At the r2SCAN+rVV10 level, Cs₃SbS₃ (P2₁3, no. 198) shows a static k value of 8.5.
At the r2SCAN level, ThBa₆O₈ (Fm3̄m, no. 225) shows a static k value of 25.8.
According to r2SCAN+U, with HSE06's ε∞, MnFe3Nb8O24 (P2) has a static k value of 22.8.
At the r2SCANh level, wolframite indium orthoniobate shows a static k value of 19.1.
According to r2SCANh, Ba3ZnTiWO9 (P3m1) has a static k value of 35.0.
At the r2SCAN level, samarium monoaluminate perovskite shows a static k value of 19.2. Measurements on SmAlO3 (Pnma) find a static permittivity of 19.
At the r2SCAN0 level, lead aluminate (Ama2, no. 40) shows a static k value of 14.4.
At the r2SCAN0 level, GaY₃O₆ (Cmc2₁, no. 36) shows a static k value of 12.5.
At the r2SCAN level, SnSc₂O₅ (Amm2, no. 38) shows a static k value of 11.5.
According to r2SCAN, AgRbO (I4/mmm, no. 139) has a static k value of 6.1.
At the r2SCAN+U, with HSE06's ε∞ level, yttrium orthochromite (Pnma, no. 62) shows a static k value of 15.9. When it is measured, the static permittivity is 21.7 (polycrystal, impedance spectroscopy).
According to r2SCAN0, AlTaO4 (C2/m) has a static k value of 10.5.
According to r2SCANh, ScZn₂SbO₆ (R3, no. 146) has a static k value of 17.4.
According to r2SCAN0, BeZn₃Te₄ (I4̄2m, no. 121) has a static k value of 9.2.
According to r2SCAN+U, with HSE06's ε∞, Lu2NiMnO6 (P21/c) has a static k value of 16.4.
At the r2SCAN0 level, SrAu2O4 (I41/a) shows a static k value of 8.8.
At the r2SCAN level, Ca3VN3 (Cmcm) shows a static k value of 17.6.
At the r2SCANh level, BaYAgSe3 (Cmcm) shows a static k value of 15.3.
At the r2SCAN, with HSE06's ε∞ level, Ta₂CoMg₂O₈ (C2/c, no. 15) shows a static k value of 14.4.
According to r2SCAN+rVV10, Sr₃Ge₂As₄ (P2₁/c, no. 14) has a static k value of 15.9.
According to PBE0, MgTe2O5 (Pbcn) has a static k value of 14.0. When MgTe2O5 (Pbcn) is measured, the static permittivity is 10.5 (ceramic, at 5.3 GHz).
At the r2SCAN0 level, InY₃O₆ (Ia3̄, no. 206) shows a static k value of 11.1.
At the HSEsol level, chalcopyrite silver aluminium diselenide (I4̄2d, no. 122) shows a static k value of 8.1.
At the r2SCANh level, delafossite AgLuO₂ shows a static k value of 9.8.
According to r2SCAN0, grossite (monocalcium dialuminate) has a static k value of 8.4. In experiments on it, the static permittivity is 8.45 (powder, microwave dielectric measurement).
According to r2SCAN, SnMg₂GeP₄ (I4̄, no. 82) has a static k value of 10.7.
According to PBE0, scandium orthoaluminate perovskite (Pnma, no. 62) has a static k value of 18.3.
According to r2SCAN, NbO₅As (Cc, no. 9) has a static k value of 13.4.
At the r2SCAN0 level, Pb2O(SO4) (C2/m) shows a static k value of 23.3.
At the r2SCAN level, LiNbO3-type zinc tin trioxide shows a static k value of 15.8.
According to r2SCANh, Zn2SiS4 (I-4) has a static k value of 8.1.
According to r2SCAN, Al₃ScN₄ (Amm2, no. 38) has a static k value of 9.4. In experiments on Al0.75Sc0.25N (wurtzite, P63mc), the static permittivity is 12.5 (film, along c, impedance spectroscopy).